* rhombohedral SnIn2Au2Sb in R3m: SG4 electronic density of states near the Fermi level (within about 0.2 eV) 0.328 states/eV per atom
* Na2SnCd2Te4 in C2/m: hybrid DFT (HSE06) (remark: doubtful) m_h* (harmonic average over directions) 0.462 mₑ
* ilmenite SnZnO3: DFT (PBEsol) (remark: without LO-TO splitting) ω_max(Γ) 607 cm⁻¹
* tetragonal PbSr2O4 in I4/mmm: DFT (PBEsol) enthalpy of formation -2.01 eV/atom; vs measured: PbSr2O4 (Pbam): formation enthalpy -1565 kJ/mol (powder, 298.15 K, isoperibol solution calorimetry in 6M HCl)
* monoclinic Ga2Al2S5Se in C2: DFT (r2SCAN) m_h* (harmonic average over directions) 0.652 mₑ
* Ta2Co in I4/mcm: HSE03 electronic density of states near the Fermi level (within about 0.2 eV) 0.718 states/eV per atom
* cubic HfMg6O8 in Fm-3m: DFT (r2SCAN) mean high-frequency relative permittivity 3.154, directionally averaged long-wavelength refractive index 1.776, birefringence n_∥ − n_⊥ relative to the optic axis 0.000
* hexagonal Ga3PdPt2Mg3 in P-62m: DFT (LDA) (remark: doubtful: it includes the strain energy of another functional's geometry) enthalpy of formation -0.67 eV/atom
* orthorhombic Ag5Ti3 in Amm2: PBEsol+SOC net spin moment 0.31 Bohr magnetons per atom
* trigonal Sn2Pt3Ti3Si in P3m1: DFT (PBEsol) (remark: doubtful) static ε_r 25.0
* rhombohedral SiBiTe3 in R-3: PET-OMat-S+D3(BJ) (machine-learned potential) elastic stiffness constant C44 14.16 GPa, ν (Hill average) 0.273
* NaRb2TlI6 in R-3: vdW-DF3-opt1 computed minimum direct band gap 0.639 eV
* D022 Pd3Nb, biaxially strained by -1.5% in the (110) plane: PET-OMat-S (machine-learned potential) volume per atom 15.4 A^3/atom; vs measured: unstrained Pd3Nb (I4/mmm): volume 14.90 Å³/atom (diffraction)
* TiRh3 in Pm-3m, +3% uniaxial strain along [111], other dimensions held: DFT (r2SCAN) (remark: without LO-TO splitting) ω_max(Γ) 222 cm⁻¹
* monoclinic Mg4GeTe3S2 in Cm: DFT (r2SCAN) (remark: without LO-TO splitting) ω_max(Γ) 297 cm⁻¹
* rhombohedral Pd3Pt5 in R-3m: hybrid DFT (HSE06) (remark: doubtful: it includes the strain energy of another functional's geometry) enthalpy of formation -0.04 eV/atom
* rhombohedral MgTe in R3m: DFT (r2SCAN) ρ_calc 3.740 g/cm³, average nearest-neighbor distance 2.797 Å, a-axis length 4.572 Å, unit-cell parameter c 33.54 Å, minimum distance from Mg to any other atom 2.795 Å; vs measured: MgTe (wurtzite, P63mc): density 3.85 g/cm³
* hexagonal Zr6Si2P in P-62m, in the Zr6Al2P lattice: DFT (r2SCAN) electronic density of states near the Fermi level (within about 0.2 eV) 0.365 states/eV per atom
* trigonal Cs6OPo2 in P-3m1: DFT (r2SCAN) enthalpy of formation -1.17 eV/atom
* tetragonal CoMnTbSi2 in I-4m2: DFT (r2SCAN) electronic density of states near the Fermi level (within about 0.4 eV) 1.047 states/eV per atom, spin polarisation near the Fermi level -47.20 %, maximum spin magnetic moment on a single atom 5.892 μB
* monoclinic Au3AgTeSe in Cm: HSE06+D3(BJ) (remark: doubtful: it includes the strain energy of another functional's geometry) enthalpy of formation 0.06 eV/atom
* orthorhombic Nb3Ta in Cmcm: DFT (r2SCAN) computed band gap E_g 0.00 eV
* monoclinic Co2SbAsTe2 in P2_1: DFT (r2SCAN) volume per atom 19.2 A^3/atom
* α-Ta: HISS+SOC electronic density of states near the Fermi level (within about 0.2 eV) 1.019 states/eV per atom, Fermi velocity averaged over the Fermi surface 6.932 10⁵ m/s
* TiMo2Cr in P4/mmm: MS0 electronic density of states near the Fermi level (within about 0.2 eV) 0.770 states/eV per atom, Fermi velocity averaged over the Fermi surface 5.145 10⁵ m/s
* La2PtCuC in P4/mmm: hybrid DFT (HSE06) computed band gap E_g 0.00 eV
* tetragonal VZrHf2N4 in P4mm, in the Hf2ZrTiN4 lattice: hybrid DFT (HSE06) computed band gap E_g 0.00 eV
* MgCdZnO3 in Cm: AFQMC E_coh per atom 3.980 eV/atom
* orthorhombic ZnMgTe2 in Pmc2_1: DFT (r2SCAN) (remark: without LO-TO splitting) ω_max(Γ) 260 cm⁻¹
* rhombohedral PtNi3Ba8 in R-3m: hybrid DFT (HSE06) electronic density of states near the Fermi level (within about 0.4 eV) 0.535 states/eV per atom, mixing enthalpy with respect to R-3m Ba2Pt and R-3m Ba2Ni 1.565 meV per atom
* V2AlC in R3m: BEEF-vdW enthalpy of formation -0.52 eV/atom; vs measured: V2AlC (P63/mmc): formation enthalpy -188 kJ/mol, or -0.488 eV per atom (give or take 0.037, at 298 K, from a reaction's equilibrium temperature)
* NaRuPb2O6 in R3: DFT (PBEsol) elastic stiffness constant C13 49.42 GPa, elastic stiffness constant C33 66.62 GPa, elastic stiffness constant C44 32.73 GPa, maximum spin magnetic moment on a single atom 0.722 μB, ν (Hill average) 0.308, polycrystalline P-wave velocity 3.790 km/s